HSE06 hybrid DFT run on CaCuIn₂ in Cmcm, at 1 GPa finished: density of states N(E) averaged over approximately EF ± 0.2 eV = 0.263 states/eV per atom
r2SCAN meta-GGA run on ordered SnS₀.₂₅Se₀.₅Te₀.₂₅ in R3m finished: mass per unit volume = 5.803 g cm⁻³, average nearest-neighbor distance ⟨dNN⟩ = 2.899 Å, unit-cell edge length a = 4.268 Å, c-axis lattice parameter = 43.13 Å, average distance from the Sn site to its 6 nearest neighbors = 3.060 Å
HSE06 hybrid DFT run on AuCd-type MoIr, -2% uniaxial strain along [001] finished: cell volume per atom = 14 Å^3/atom [measured: unstrained MoIr (Pmma): volume 14.64 Å³/atom (diffraction)]
BEEF-vdW run on CaPd₂Pb in Immm finished: density of states N(E) averaged over approximately EF ± 0.4 eV = 0.472 states/eV per atom